Al₂Mg₃O₁₂Si₃ garnet by r2SCAN → E_form -3.1 eV/atom [experiment: formation enthalpy -6285 kJ/mol (pyrope, 298.15 K)]
AuF₄₇Sb₁₆ (space group P1), (110) surface by r²SCAN+rVV10 → specific surface energy 0.3 J/m2
AlLi₃N₂ (space group Ia-3) by r²SCAN+rVV10 → E_form -1.0 eV/atom [experiment: formation enthalpy -568 kJ/mol, or -0.981 eV/atom (298 K, calorimetry)]
Mo₂O₃ (space group R-3c), (0001) surface, on: cation, u: Mo 1.5 by r²SCAN+U with 1.5 eV on Mo → Ead of CO on a metal(loid) cation -0.79 eV, Ead of H₂O on a metal(loid) cation -0.85 eV, adsorption energy difference (CO minus H₂O) at a metal or metalloid cation site 0.06 eV
NaCl-type CCr by r2SCAN → D_calc 6.00 g/cm^3, E_compound − E_competing phases 103 meV per atom, cohesive energy per atom 5.45 eV/atom, D(EF) 0.43 per eV per atom
BCMoTi (space group Cmcm) by r2SCAN → D_calc 6.67 g/cm^3, E_compound − E_competing phases -16 meV per atom, cohesive energy per atom 6.80 eV/atom, D(EF) 0.29 per eV per atom
As2O5 (space group P21/c) by HSE06 → calculated energy band gap 3.2 eV
BrCl₆Nb₃Te (space group P3m1), Hᵢ by the study of a defect (r²SCAN+rVV10, against HSE06's band edges) → formation energy of interstitial H⁺ with the Fermi level at the valence band maximum 0.78 eV, ΔHf of the defect at EF = E_VBM + Eg/2 in its most favorable growth limit 1.40 eV
Li₄O₂₂Ta₇Te (space group R-3) by r²SCANh → mean atomic volume 12 Å3/atom
Bi₄Cs₃O₂₄Ra₄RbTe₄ (space group P-42m) by r2SCAN → mean atomic volume 16 Å3/atom
TlVTeO6 (space group P-31c) by r2SCAN → surface energy weighted by Wulff facet area fractions 0.27 J/m2, proportion of the equilibrium particle surface occupied by the dominant facet type 52 %, flatness of the Wulff construction 2.76, elongation ratio of the Wulff shape 1, Wulff crystal sphericity 0.79, E_form (5 nm NP) -1.514 eV/atom
PdPt4 (space group R-3m) by r2SCAN (remark: the magnetic order is undecided) → largest local moment 0.34 μ_B, saturation magnetization 0.22 T, magnitude of the spin polarisation P at the Fermi energy 22 %, energy by which FM order is favored over the best competing order 2 meV per magnetic atom